Computed values

At the GFN1-xTB (tight binding) level, Ga7AlP3As5 (space group Pm, No. 6) ((001) biaxial strain, ε = +2%) shows an E_strain of 6.987 meV per atom and an average in-plane stress (σxx + σyy)/2 (tensile > 0) of 2.394 GPa.
At the PBEsol level, HgB2CGe (space group Pmn21) shows an atomic volume of 14.5 A^3/atom.
According to HSE06@PBE, Ba2SI2 (space group Ibam) has a calculated direct gap Eg,dir of 3.695 eV.
At the r2SCAN level, rocksalt barium monoselenide (space group Fm-3m, No. 225) (+3.6% axial strain in the [111] direction) shows an atomic volume of 37.2 A^3/atom. Experimentally, unstrained BaSe (Fm-3m) has a volume of 35.94 Å³/atom (diffraction).
According to r2SCAN+D3(BJ), Mo2SSe3 (space group P3m1) has a calculated direct gap Eg,dir of 1.214 eV.
According to PBEsol, a sheet of MoSe2 (+1.2% uniaxial strain in its plane, at right angles to a shortest lattice vector) has an average nearest-neighbor distance of 2.515 Å, a height difference Δz between the highest and lowest atoms of 3.317 Å, a shortest Mo nearest-neighbour distance of 2.515 Å, a distance from Mo to its farthest first-shell neighbor of 2.525 Å and a transverse in-plane strain ε_trans of -0.243 %.
According to optB88-vdW, ScTaO4 (space group Cmmm) has a calculated Eg of 2.42 eV.
At the LDA+U level, MgZnO2 (space group P-4m2, No. 115) shows an atomic volume of 11.5 A^3/atom.
According to PET-OMAD-S (machine-learned potential), Na2TiMoO6 (space group R3, No. 146) ((0001) biaxial strain, ε = -1.5%) has an atomic volume of 11.1 A^3/atom.
At the r2SCAN level, ZrCo6Ge6 (space group P6/mmm) shows an electronic density of states near the Fermi level (within about 0.4 eV) of 0.592 states/eV per atom.
At the PBEsol level, CuIn2Te4 (space group I-4) shows an electronic density of states near the Fermi level (within about 0.2 eV) of 0.511 states/eV per atom.
According to LDA, hafnium titanate (space group P2/c, No. 13) has a calculated direct gap Eg,dir of 3.257 eV.
According to PET-OMAD-S (machine-learned potential), Ga2AlSb3 (space group P3m1, No. 156) ((0001) biaxial strain, ε = -0.8%) has an E_strain of 1.239 meV per atom and an average in-plane stress (σxx + σyy)/2 (tensile > 0) of -0.881 GPa.
According to LAK, In3BN4 (space group P3m1, No. 156) has a calculated Eg of 0.51 eV.
According to r2SCAN, an ultrathin sheet of WMoO6 (biaxial strain ε∥ = -2%) (remark: doubtful) has an EA of 8.68 eV.
At the PET-OMAD-S (machine-learned potential) level, Sn2Si3Ge5 (space group Cm, No. 8) ((100) biaxial strain, ε = -1.2%) shows an atomic volume of 23.5 A^3/atom.